DFT results

Calculations on trigonal RuRh (P-3m1) (uniaxial [11-20] strain of +3%) with DFT-r2SCAN yield an average DOS within approximately ±0.2 eV of the Fermi level of 1.193 states/eV per atom, an energy relative to the unstrained structure of 14.67 meV atom⁻¹ and a uniaxial normal stress (compression negative) of 11.20 GPa.
With PET-OMAD-S (machine-learned potential), we obtain for monoclinic TlTeS (P21/c) a formation energy per atom of -0.07 eV per atom.
With DFT-r2SCAN, we obtain for HgSnZnSe3 (P3m1) an average DOS within approximately ±0.2 eV of the Fermi level of 0.203 states/eV per atom.
Calculations on monoclinic LiH3O2 (C2/m) (biaxially strained by -1.5% in the (001) plane) with rev-vdW-DF2 yield a mean atomic volume of 7.4 Å3/atom. When unstrained LiH3O2 (C2/m) is measured, the volume is 7.59 Å³/atom (diffraction).